| Formula | Symmetry | System | Functional | Atomic volume [Å^3/atom] | observed |
|---|---|---|---|---|---|
| ordered Zr$_{0.25}$Ti$_{1.75}$N | Amm2 | +0.8% strain applied along the [100] axis | PBEsol | 13 | - |
| MoWCoNi$_{2}$Si$_{4}$ | C2 | P = 4 GPa | PBEsol | 14 | - |
| ErAuZn$_{4}$ | F$\bar{4}$3m | - | PBEsol | 16 | - |
| CaB2O4 | Cccm | - | MACE-MPA-0 (machine-learned potential) | 10 | CaB2O4 (Pccn): volume 10.35 Å³/atom (diffraction) |